First-principles data

compound & space group & case & theory & remark & result & expt. \\
\hline
TiSi & Cmcm & - & PET-OMAD-S (machine-learned potential) & - & K0 144 GPa & - \\
BiCaBaF & P4/nmm, tetragonal & - & PET-MAD-S 1.6 (machine-learned potential) & - & C44 19.59 GPa; ν_VRH 0.262; polycrystalline longitudinal sound velocity 3.228 km/s; transverse sound velocity vt of the polycrystalline aggregate 1.833 km/s; θD from elastic constants 194.3 K & - \\
Cu2ZnCl4 & P-42m & - & r²SCAN & - & directionally averaged hole effective mass (harmonic mean) 2.044 m₀; maximum zone-centre vibrational frequency of the computational cell 283.6 cm⁻¹ & - \\
AgZnPtSb & F-43m, cubic & - & HISS+SOC & - & volume per atom 17.8 Å³/atom & - \\
CoCdS2 & P-4m2, tetragonal & - & rVV10 & not the ground state & K0 31 GPa & - \\
lithium aluminum disulfide & P3m1, trigonal & - & r²SCAN & - & wavenumber of the lowest-lying optical phonon at the Brillouin zone centre (negative if imaginary) 152.0 cm⁻¹; κl,avg (300 K) 7.478 W/(m·K); lattice thermal conductivity perpendicular to the c axis at 300 K 8.593 W/(m·K); c-axis component of the lattice thermal conductivity tensor at 300 K 5.247 W/(m·K); average lattice thermal conductivity of the isotopically pure crystal at 300 K 7.528 W/(m·K) & - \\
CdI2-type silicon disulfide & - & - & PET-OMAD-S+D3(BJ) (machine-learned potential) & - & volume per atom 16.8 Å³/atom & SiS2 (I-42d): volume = 21.34 Å³/atom (diffraction) \\
HgPb3Se4 & P4/mmm, tetragonal & - & GFN1-xTB (tight binding) & - & Hill-averaged shear modulus GH 43.15 GPa; Hill-averaged Young's modulus 111.2 GPa; C11 145.8 GPa; C12 109.2 GPa; C13 10.47 GPa; C33 235.0 GPa & - \\
AgBSe2 & C2/m, monoclinic & - & HSE & - & volume per atom 20.7 Å³/atom & - \\
B4PAsSb2 & R3m, rhombohedral & - & r²SCAN & - & mass density 5.303 g/cc; mean nearest-neighbour distance 2.088 Å; lattice parameter a 3.516 Å; c lattice constant 34.44 Å; average of the 4 shortest interatomic distances from the B site 2.155 Å & - \\
PdBaO3 & P63mc, hexagonal & under uniaxial strain of -2.4% in the [11-20] direction & r²SCAN & without LO-TO splitting & highest optical phonon frequency at Γ 608 cm⁻¹ & - \\
Sn4Ni & I4/mmm, tetragonal & (001) biaxial strain, ε = +1.2% & r²SCAN & - & lattice parameter a 4.438 Å; c lattice constant 12.23 Å; mass density 7.355 g/cc; mean nearest-neighbour distance 2.714 Å; minimum first-shell coordination distance d_min of Sn 2.714 Å; distance from Sn to its farthest first-shell neighbor 3.138 Å & - \\
HfNbCSn & P-6m2, hexagonal & - & r²SCAN+SOC & - & volume per atom 16.5 Å³/atom & - \\
ZnMg3Si2O8 & R-3m, rhombohedral & - & GGA-PBEsol & - & Hill-averaged shear modulus GH 107.6 GPa; Hill-averaged Young's modulus 270.8 GPa; C11 334.4 GPa; C12 121.5 GPa; C13 106.0 GPa & - \\
CuC2P3 & Cmcm & - & rVV10 & - & ΔEf 0.71 eV per atom & - \\
PtPd2In3 & P4/mmm & - & PET-MAD-S 1.6 (machine-learned potential) & - & volume per atom 17.6 Å³/atom & - \\
CuCaGe & P-6m2, hexagonal & - & r²SCAN & doubtful & density of electronic states g(E) within roughly 0.2 eV on either side of the Fermi level 0.327 states/eV per atom; average electron speed at the Fermi level 6.766 10⁵ m/s & - \\
PbTa2 & I4/mmm, tetragonal & - & PET-OMat-S (machine-learned potential) & without LO-TO splitting & highest optical phonon frequency at Γ 157 cm⁻¹ & - \\
HfAlSi & Fdd2 & - & optB88-vdW & - & density of electronic states g(E) within roughly 0.2 eV on either side of the Fermi level 0.705 states/eV per atom & - \\
MoVTi2N2 & Imm2, orthorhombic & under uniaxial strain of -2% in the [001] direction & r²SCAN & - & lattice parameter a 4.047 Å; lattice parameter b 4.267 Å; c lattice constant 8.177 Å; mass density 6.366 g/cc; mean nearest-neighbour distance 1.989 Å; minimum first-shell coordination distance d_min of Ti 2.000 Å & - \\
GaBiO3 & Cm, monoclinic & - & AK13 & - & direction-averaged optical dielectric constant 4.614; polarization-averaged long-wavelength refractive index 2.148 & - \\
B3N2P & I-4m2, tetragonal & under uniaxial strain of +4.5% in the [100] direction & PET-OMat-S (machine-learned potential) & - & volume per atom 7.9 Å³/atom & - \\
Rb2PoI6 & I4/m, tetragonal & - & GGA-PBEsol & - & static dielectric constant ε0 10.3 & - \\
ZnMgCs2STe2 & Cm, monoclinic & - & r²SCAN & - & wavenumber of the lowest-lying optical phonon at the Brillouin zone centre (negative if imaginary) 48.38 cm⁻¹; direction-averaged optical dielectric constant 4.560; polarization-averaged long-wavelength refractive index 2.135 & - \\